Computed values

Calculations on rhombohedral VTiCN (space group R3m, rhombohedral) (-1.2% [0001] uniaxial strain) with GFN1-xTB (tight binding) yield a strain energy E<sub>s</sub> of 1.120 meV/atom and a longitudinal stress in uniaxial tension (+) or compression (−) of -3.179 GPa. In the lab, SiO2 (phase not stated) shows a band gap of 9.0 eV (indirect). Calculations on SiO2 (space group C2/c) with DFT-LDA yield a theoretical VBM–CBM gap of 7.3 eV. Calculations on trigonal SrMgMnF<sub>6</sub> (space group P-31c, trigonal) with PBE+U yield a volume per atom of 15 Å³ per atom. With hybrid DFT (HSE06), we obtain for rhombohedral Ga<sub>4</sub>AlIn<sub>3</sub>Sb<sub>8</sub> (space group R3m, rhombohedral) a theoretical VBM–CBM gap of 0.6 eV. Calculations on orthorhombic AuAg<sub>2</sub>Sn<sub>3</sub> (space group Fmm2, orthorhombic) with LAK (remark: doubtful: it includes the strain energy of another functional's geometry) yield a ΔH<sub>f</sub> of 0.3 eV/atom. In experiments on GaTe0.5Se0.5 (alloy, monoclinic, C2/m), the band gap is 1.8 eV (nanostructure, photoluminescence). With GW (G0W0 from PBE), we obtain for hexagonal Ga<sub>2</sub>TeSe (space group P-6m2, hexagonal) a theoretical direct gap E<sub>g</sub>,dir of 0.841 eV. With DFT (PBE), we obtain for trigonal W<sub>3</sub>MoFe<sub>8</sub> (space group P3m1, trigonal) (ε<sub>biax</sub> = +1% in the (10-10) plane) (remark: doubtful) a DOS within ~0.4 eV of E<sub>F</sub> of 1.143 states/eV per atom, a spin polarization around the Fermi energy of 9.10 %, a highest spin magnetic moment among all atomic sites of 1.345 μ_B, a strain energy E<sub>s</sub> of 3.348 meV/atom and an average in-plane stress (σ<sub>xx</sub> + σ<sub>yy</sub>)/2 (tensile > 0) of 4.452 GPa. With optB88-vdW, we obtain for tetragonal HfZr<sub>2</sub>SnO<sub>8</sub> (space group I-42m, tetragonal) a theoretical direct gap E<sub>g</sub>,dir of 3.812 eV. With MACE-MPA-0 (machine-learned potential), we obtain for Os2GaP (space group P21) a G<sub>VRH</sub> of 67.39 GPa, a VRH-averaged elastic modulus E of 180.2 GPa, a VRH Poisson's ratio of 0.337, a longitudinal wave velocity of the polycrystalline aggregate of 4.417 km s⁻¹, a transverse wave speed c<sub>T</sub> in a polycrystalline solid of 2.191 km s⁻¹ and a Debye characteristic temperature from elastic data of 302.1 K. Calculations on hcp Co (space group P6<sub>3</sub>/mmc, hexagonal) with DFT (PBEsol) yield a minimum optical phonon frequency ω<sub>min</sub> at the Γ point (imaginary modes negative) of 162.6 cm-1. Calculations on VPtNi (space group Imm2) with DFT (r2SCAN) yield a DOS within ~0.2 eV of E<sub>F</sub> of 0.792 states/eV per atom and a mean Fermi speed of 3.665 10⁵ m/s. Calculations on tetragonal InAlSb<sub>2</sub> (space group P-4m2, tetragonal) with r2SCAN+D3(BJ) yield a theoretical direct gap E<sub>g</sub>,dir of 1.037 eV. With DFT (PBEsol), we obtain for Zr3Se (space group P6322) a minimum optical phonon frequency ω<sub>min</sub> at the Γ point (imaginary modes negative) of -29.66 cm-1. Calculations on an ultrathin sheet of SnSc<sub>2</sub>Te<sub>4</sub> with HSE03 yield a theoretical VBM–CBM gap of 1.0 eV. With WC, we obtain for AlWN2 (space group P-6m2) a DOS within ~0.4 eV of E<sub>F</sub> of 0.351 states/eV per atom. Calculations on tetragonal Fe<sub>8</sub>Co<sub>7</sub>Ni (space group P4/mmm, tetragonal) (ε<sub>biax</sub> = -1% in the (001) plane) with PET-OMat-S (machine-learned potential) yield a strain energy E<sub>s</sub> of 0.811 meV/atom and an average in-plane stress (σ<sub>xx</sub> + σ<sub>yy</sub>)/2 (tensile > 0) of -1.089 GPa.